Compound & Symmetry & System & Method & Remark & Highest phonon wavenumber at q = 0 (without LO–TO splitting) [1/cm] & experiment \\
\hline
ZrMoSi4C6 & Pmm2 & - & MACE-MPA-0 (machine-learned potential) & without LO-TO splitting & 788 & - \\
MnScAsO & P4/nmm, #129 & +1% biaxial strain in (001), no Poisson relaxation & CHGNet 0.3.0 (machine-learned potential) & without LO-TO splitting & 474 & - \\
ZnFe6Si & P4/mmm, #123 & - & DFT-PBEsol & doubtful: it relaxed to a cell whose proportions differ from the given one's by over 8%; without LO-TO splitting & 362 & - \\
Sn2TiS3Se3 & P3m1, #156 & - & r2SCAN+D3(BJ) & without LO-TO splitting & 345 & - \\
CdGa2Se4 & P-42m & on the lattice of ZnGa2Se4 & HISS & without LO-TO splitting & 288 & unstrained CdGa2Se4 (I-4): highest zone-centre phonon 257 cm⁻¹ (single crystal, room-temperature Raman) \\
Co2NiAl & P4/mmm & at 6 GPa & EAM (force field) & doubtful: it relaxed to a cell whose proportions differ from the given one's by over 8%; without LO-TO splitting & 357 & - \\
B27 TiSi & - & - & PET-OMAD-S (machine-learned potential) & without LO-TO splitting & 457 & - \\
MgZr3N & Pmmm & - & DFT (LDA) & without LO-TO splitting & 596 & - \\
Ga4Ni3CoGe4 & I-42m, #121 & uniaxial strain ∥ [110]: -2.4% & DFT-r2SCAN & without LO-TO splitting & 272 & - \\
Ga2Ti6O & Fm-3m, #225 & - & DFT-r2SCAN & without LO-TO splitting & 497 & - \\
NbLiTe2 & P63/mmc, #194 & - & DFT-PBEsol & without LO-TO splitting & 341 & - \\
AlHfC2 & P4/mmm, #123 & - & PET-OMat-S (machine-learned potential) & without LO-TO splitting & 688 & - \\